{"compound": "Hf2S3Se", "space_group": "P-3m1", "method": "B3LYP", "calculated lowest direct band-gap energy E_dir [eV]": 2.063}
{"compound": "PbTi2O5", "space_group": "C2", "method": "GW (G0W0@PBEsol)", "calculated lowest direct band-gap energy E_dir [eV]": 4.469}
{"compound": "ScAlN2", "space_group": "P3m1", "system": "-1.6% biaxial strain in the (0001) plane", "method": "RS-DDH", "calculated lowest direct band-gap energy E_dir [eV]": 4.377}
{"compound": "CsLi₂As", "space_group": "Pmmn, #59", "system": "on the lattice of CsLi2Sb", "method": "HSE06", "calculated lowest direct band-gap energy E_dir [eV]": 1.110}
{"compound": "Ba₂BiNbO₆", "space_group": "C2/m, #12", "method": "GW (G0W0@r2SCAN)", "calculated lowest direct band-gap energy E_dir [eV]": 3.053, "experiment": "Ba2BiNbO6 (double perovskite, R-3): smallest direct gap = 3.24 eV (film, UV-vis transmission and reflection)"}
{"compound": "rhombohedral Al4C3", "space_group": "R-3m", "system": "+1.5% biaxial strain in the (11-20) plane, other dimensions held", "method": "HSE06", "calculated lowest direct band-gap energy E_dir [eV]": 2.864}
{"compound": "Ag₅H₄F", "space_group": "R3̄m, #166", "method": "mTASK", "calculated lowest direct band-gap energy E_dir [eV]": 0.998}
{"compound": "AgAlS₂", "space_group": "P4̄m2, #115", "method": "LDA", "calculated lowest direct band-gap energy E_dir [eV]": 1.428, "experiment": "AgAlS2 (chalcopyrite, I-42d): band gap = 3.13 eV"}